Task: estimate the DFT (PBEsol) result for CuZr (Pm-3m) (+3% biaxial strain in the (111) plane).
Answer: volume 17.5 Å³/atom

Task: estimate the MACE-MPA-0 (machine-learned potential) result for Ga₄Na₉ (Cmcm) (at 1 GPa).
Answer: volume 25.1 Å³/atom

Task: estimate the DFT (PBE) result for B₄C₂Ge (R3m) (at 3 GPa).
Answer: volume 8.4 Å³/atom

Task: estimate the MEAM (force field) result for FeMn₂Ni (P4/mmm).
Answer: volume 11.9 Å³/atom

Q: What does DFT (PBE) give for B₆Ca (Pm3̄m)?
A: The volume is 10.2 Å³/atom.
When B6Ca (Pm-3m) is measured, the volume is 10.17 Å³/atom (diffraction).

Task: estimate the DFT (PBE) result for SnSiGe2 (P3m1) (P3m1 order with 17% unlike pairs).
Answer: volume 25.8 Å³/atom

Task: estimate the DFT (PBE) result for SnCdSeTe (P4/mmm).
Answer: volume 28.8 Å³/atom

Task: estimate the DFT (PBEsol) result for Fe2P-type Pd₂Si (at 2.5 GPa).
Answer: volume 13.7 Å³/atom
As measured, Pd2Si (P-62m) at ambient pressure has a volume of 13.94 Å³/atom (diffraction).